Simulation summary

ordered LaGa0.5Al0.5O3 (C2/m), temp. 600 K | DFT (r2SCAN) | phonon thermal conductivity in the a direction inside one 100 nm grain: 2.5 W/mK | κL along b in a single 100 nm grain: 2.9 W/mK | κL ∥ c (within one 100 nm grain): 2.9 W/mK
strontiofluorite (F2Sr), positive charge carriers (holes) | r2SCAN+SOC | 300 K Seebeck coefficient when doped to 1e+18 carriers per cubic centimeter: 843 μV/K | 300 K Seebeck coefficient when doped to 1e+19 carriers per cubic centimeter: 645 μV/K | 300 K Seebeck coefficient when doped to 1e+20 carriers per cubic centimeter: 448 μV/K | 300 K Seebeck coefficient when doped to 1e+21 carriers per cubic centimeter: 262 μV/K
monoclinic C2Sr, electrons as charge carriers | HSE06+SOC | 300 K Seebeck coefficient when doped to 1e+18 carriers per cubic centimeter: -425 μV/K | 300 K Seebeck coefficient when doped to 1e+19 carriers per cubic centimeter: -232 μV/K | 300 K Seebeck coefficient when doped to 1e+20 carriers per cubic centimeter: -79 μV/K
Ba2HfO4 (Pbam), positive charge carriers (holes) | HSE06+SOC | 900 K Seebeck coefficient when doped to 1e+18 carriers per cubic centimeter: 830 μV/K | 900 K Seebeck coefficient when doped to 1e+19 carriers per cubic centimeter: 632 μV/K | 900 K Seebeck coefficient when doped to 1e+20 carriers per cubic centimeter: 434 μV/K | 900 K Seebeck coefficient when doped to 1e+21 carriers per cubic centimeter: 238 μV/K
Ba4CoO12Re2 (R-3m) | r2SCAN+U | vibrational free energy at 50 K: 58 meV/atom | vibrational free energy at 100 K: 56 meV/atom | vibrational free energy at 200 K: 43 meV/atom | vibrational free energy at 298 K: 23 meV/atom | vibrational free energy at 600 K: -78 meV/atom | vibrational free energy at 1000 K: -268 meV/atom
gamma-O2Te, temp. 600 K | DFT (r2SCAN) | force from third-order IFCs as % of that from second-order IFCs at classical thermal displacements: 21 | percentage contribution of four-phonon processes to the scattering of heat-carrying phonons: 19 | tunnelling contribution as a percentage of thermal conductivity: 26
ordered CuGaTe1.5S0.5 (C2) | DFT (r2SCAN) (remark: signs depend on the cell's orientation) | d23 coefficient for second-harmonic generation: 93.6 pm/V | d14 coefficient for second-harmonic generation: 89.5 pm/V | d16 coefficient for second-harmonic generation: -81.1 pm/V | d22 coefficient for second-harmonic generation: 21.0 pm/V
CaFe2O4-type O4SrY2, positive charge carriers (holes) | r2SCAN+SOC | 900 K Seebeck coefficient when doped to 1e+18 carriers per cubic centimeter: 813 μV/K | 900 K Seebeck coefficient when doped to 1e+19 carriers per cubic centimeter: 615 μV/K | 900 K Seebeck coefficient when doped to 1e+20 carriers per cubic centimeter: 417 μV/K | 900 K Seebeck coefficient when doped to 1e+21 carriers per cubic centimeter: 225 μV/K
ordered CaHf0.5Ti0.5O3 (P21/c) | DFT (r2SCAN) | low-frequency dielectric constant: 49.7
ordered Ge0.25Si0.75 (P-4m2) | DFT (r2SCAN) | effective e33 along the optimum direction: 0.02 C/m2 | largest longitudinal piezoelectric charge coefficient: 0.1 pC/N | maximum shear piezoelectric charge constant: 0.3 pC/N | abs(dh): 0.0 pC/N | piezoelectric voltage constant g33 maximized over crystal orientation: 1.2 mV m/N | largest squared thickness coupling factor: 0.0 %
CHf2Sn MAX phase (P63/mmc) | PBEsol+SOC | maximum phonon energy: 77 meV
AlBiTe3 (P21/m) | r2SCAN+rVV10 | ω_max: 395 cm^-1
MoO3 (R3c) | DFT (r2SCAN) | calculated E_gap: 2.76 eV; vs lab value: MoO3 (orthorhombic alpha-MoO3, Pnma): band gap 3.2 eV
Au2Ba5O8 (I4/mmm) | DFT (r2SCAN) | mean vibrational wavenumber of the Ba sublattice: 101 cm^-1 | mean vibrational wavenumber of the Au sublattice: 140 cm^-1 | mean vibrational wavenumber of the O sublattice: 353 cm^-1
MgHg2Te3 (Cmc21) | r2SCAN+rVV10 | energy above hull (E_hull): 18 meV/atom | cohesive energy: 2.23 eV/atom | density ρ: 6.53 g/cm³ | formation energy with SOC: -0.440 eV/atom
BaCF2MnO3 (P63/m) | r2SCAN+U | rms thermal displacement of Ba atoms parallel to c at 298 K: 0.094 Å | rms vibrational amplitude of barium in a direction perpendicular to c at 298 K: 0.105 Å | rms thermal displacement of Mn atoms parallel to c at 298 K: 0.094 Å | rms vibrational amplitude of manganese in a direction perpendicular to c at 298 K: 0.106 Å | rms thermal displacement of C atoms parallel to c at 298 K: 0.102 Å | rms vibrational amplitude of carbon in a direction perpendicular to c at 298 K: 0.085 Å
ordered BeTe0.5S0.5 (I-42d), positive charge carriers (holes) | r2SCAN+SOC | maximum S²σ/τ at 300 K for abs(S) ≥ 100 μV/K: 6.8 ×10¹⁰ W/(m K² s)
Ga3MgRh4 (R-3m) | DFT (r2SCAN) | maximum phonon energy: 42 meV
BiCs3O3 (P213), temp. 300 K | r2SCAN+rVV10 | force from third-order IFCs as % of that from second-order IFCs at classical thermal displacements: 24 | percentage contribution of four-phonon processes to the scattering of heat-carrying phonons: 14 | tunnelling contribution as a percentage of thermal conductivity: 25
ThCN (C2/m), electrons | r2SCAN+SOC | 900 K Seebeck coefficient when doped to 1e+18 carriers per cubic centimeter: -756 μV/K | 900 K Seebeck coefficient when doped to 1e+19 carriers per cubic centimeter: -562 μV/K | 900 K Seebeck coefficient when doped to 1e+20 carriers per cubic centimeter: -363 μV/K | 900 K Seebeck coefficient when doped to 1e+21 carriers per cubic centimeter: -166 μV/K
Ca3O5Si (P63mc), electrons as charge carriers | r2SCAN+SOC | maximum power factor per unit relaxation time (PF/τ) at 300 K: 2.9 ×10¹⁰ W/(m K² s) | maximum power factor per unit relaxation time (PF/τ) at 600 K: 8.0 ×10¹⁰ W/(m K² s) | maximum power factor per unit relaxation time (PF/τ) at 900 K: 14 ×10¹⁰ W/(m K² s)
ClO4PSn2 (Ama2) | DFT (r2SCAN) | C44: 20.2 GPa | C55: 22.8 GPa | C66: 15.0 GPa
cubic Mn-I boracite (B7IMn3O13) | r2SCAN+U and HSE06 | effective e33 along the optimum direction: 0.84 C/m2 | largest longitudinal piezoelectric charge coefficient: 5.6 pC/N | maximum shear piezoelectric charge constant: 9.7 pC/N | abs(dh): 0.0 pC/N | piezoelectric voltage constant g33 maximized over crystal orientation: 50.1 mV m/N | largest squared thickness coupling factor: 2.5 %
As2Cu4Na (R-3m) | DFT (r2SCAN) | Cu–As nearest-neighbor distance: 2.41 Å | Na–As nearest-neighbor distance: 3.10 Å